Simulation summary

Ga2GeTe [I-42d] by r²SCAN => hole mass (harmonic mean over directions) 0.096 m_e, shear modulus (Hill average) 33.19 GPa, Young's modulus (Hill average) 82.33 GPa, elastic constant C11 84.18 GPa, elastic constant C12 37.81 GPa, elastic constant C13 36.40 GPa
Sc2GeTe4 [I-4m2] by r²SCAN => calculated band gap 0.5 eV
ordered PtS0.25SeTe0.75 [Pm], neutral Pt vacancy (site 3 of 4), 24 atoms/cell by r2SCAN+rVV10 => density of states within about 0.4 eV of the Fermi level 0.306 states/eV per atom
ordered Zn0.5Hg0.5S0.75Se0.25 [Pm] by r²SCAN => volume 23 Å³/atom
chalcopyrite ZnSnAs2 [I-42d], Ta substituting for Zn, 10% Ta by HSE => net spin moment of the cell 1 μB, largest spin moment on one atom 0.554 μB
MoTa4SSe9 [R3m], neutral S on the Se site (site 2 of 9), 45-atom supercell, elemental reference states by PET-OMat-S (machine-learned potential) (remark: doubtful: it includes the strain energy of another functional's geometry) => formation energy -0.4 eV
CuMoO4-III [P-1], Zn substituting for Cu, 1 in 4 by r²SCAN (remark: not the ground state) => net spin moment of the cell 3 μB, largest spin moment on one atom 0.690 μB
c-boron arsenide by GGA-PBEsol => calculated band gap 1.1 eV; vs measured: band gap 1.81 eV (cubic)
Ag2Pd3Pt, slab cut parallel to the (001) plane, ca. 8 Å thick, in the ordered crystal's own setting by MS-B86bl => density of states within about 0.2 eV of the Fermi level 1.094 states/eV per atom
Fe2MoCr3 [Amm2] by GGA-PBEsol (remark: doubtful: the cell and its end members may not have kept one structure) => energy of mixing from Cr2Fe and Mo2Fe in the Fmmm structure 19.00 meV/atom
PtRh3 [P6_3/mmc], neutral Rh on the Pt site, supercell of 24 atoms, under platinum-rich conditions by vdW-DF3-opt1 (remark: doubtful: it includes the strain energy of another functional's geometry) => formation energy 0.0 eV
cubic indium germanate, Ni incorporated on the In sublattice, sublattice concentration 1/8 by HSE => calculated widest gap near the Fermi level 1.222 eV, calculated gap between filled and empty levels 1.076 eV, net spin moment of the cell 3 μB, largest spin moment on one atom 2.067 μB; vs measured: undoped In2Ge2O7 (C2/m): band gap 4.43 eV
CuMn2Sn2 [P2/c], Bi substituting for Sn (6-fold site), 1 in 12 by r²SCAN => lattice constant a 4.356 Å, lattice constant b 7.649 Å, lattice constant c 5.405 Å, mean distance from the doped site to its 6 nearest neighbours 2.786 Å, change in volume per atom 1.372 %
CaLi2Br4 (110) [C2/m], film thickness 8.1 Å by GGA-PBEsol => surface energy 0.2 J/m2
WPt6Zn [P4/mmm], neutral Zn vacancy, 32-atom cell by HSE => density of states within about 0.4 eV of the Fermi level 0.406 states/eV per atom
wurtzite InN [P63mc], Hf substituting for In, 1 in 18 by r²SCAN (remark: doubtful) => substitution energy -3.6 eV
ordered In0.5Ga1.5NAs (010) [Cm], film thickness 3.6 Å by GGA-PBEsol => ionization energy 5.3 eV
TaPt [P4/nmm] by HSE12s => calculated band gap 0.0 eV; vs measured: TaPt (phase not stated): band gap 0 eV (a metal, no gap)
ordered Zn0.2Cd0.8Se0.4S0.6 [C2] by GGA-PBEsol => onset of strong absorption (10 per μm) 2.603 eV, reflectance at 589 nm 23.03 %, refractive index at 589 nm 2.805, extinction coefficient at 589 nm 0.313, refractive index at 193 nm 1.936, extinction coefficient at 193 nm 1.667
InAgSbS4 [Imma] by GGA-PBEsol => volume 23 Å³/atom
Rh5FeTi2B2 [P4/mbm] by r²SCAN => lattice constant a 9.093 Å, lattice constant c 3.033 Å; vs measured: a = 9.083, c = 3.013 Å (298 K)
Ti5HfC3N3 [P4mm], neutral N vacancy (site 2 of 3), 48 atoms/cell by HSE => density of states within about 0.4 eV of the Fermi level 0.245 states/eV per atom
SnPb3Se4 [Cmmm], Na incorporated on the Pb sublattice (site 1 of 2), sublattice concentration 1/12 by GGA-PBEsol => lattice constant a 8.512 Å, lattice constant b 12.10 Å, lattice constant c 4.283 Å, mean distance from the doped site to its 6 nearest neighbours 3.054 Å, change in volume per atom -1.130 %
ordered In0.4Ga0.6N [I-4m2] by optB88-vdW => calculated widest gap near the Fermi level 0.542 eV, calculated gap between filled and empty levels 0.542 eV; vs measured: In0.4Ga0.6N (alloy, P63mc): band gap 2.05 eV (film, optical transmission)
Ta3Cr [P4/mmm], neutral Ta vacancy (13-fold site), 32-atom cell by r²SCAN => mean outward shift of the defect site's first shell of neighbours -0.035 Å, largest shift of a host atom 0.152 Å
InB4P5 [Cm], neutral native P interstitial, 30 atoms/cell by SG4 => density of states within about 0.4 eV of the Fermi level 0.106 states/eV per atom
InAl4As3Sb2 [Cm], (010) surface, 6.3 Å film by MS-B86bl => calculated band gap 0.4 eV
ordered BaZr0.5Ti0.5O3 [Fm-3m], neutral Zr on the Ba site, 30-atom supercell, elemental reference states by GAM (remark: doubtful: it includes the strain energy of another functional's geometry) => formation energy 3.1 eV
MoP (molybdenum phosphide) [P3m1], Al incorporated on the Mo sublattice, sublattice concentration 1/18 by HSE (remark: doubtful: it includes the strain energy of another functional's geometry) => substitution energy 2.5 eV
AuHf3N [Pm-3m], neutral Au on the Hf site, 40-atom supercell, elemental reference states by MACE-MPA-0 (machine-learned potential) => formation energy 1.6 eV
MnTa3 (110) [P4/mmm], film thickness 8.8 Å by GGA-PBEsol => surface energy 2.8 J/m2
La2Mg3Sr (110) [P4/mmm], film thickness 11.3 Å by r²SCAN => mean distance to the nearest neighbour 3.380 Å, distance between the film's outermost nuclei 9.186 Å, shortest distance between two atoms 3.305 Å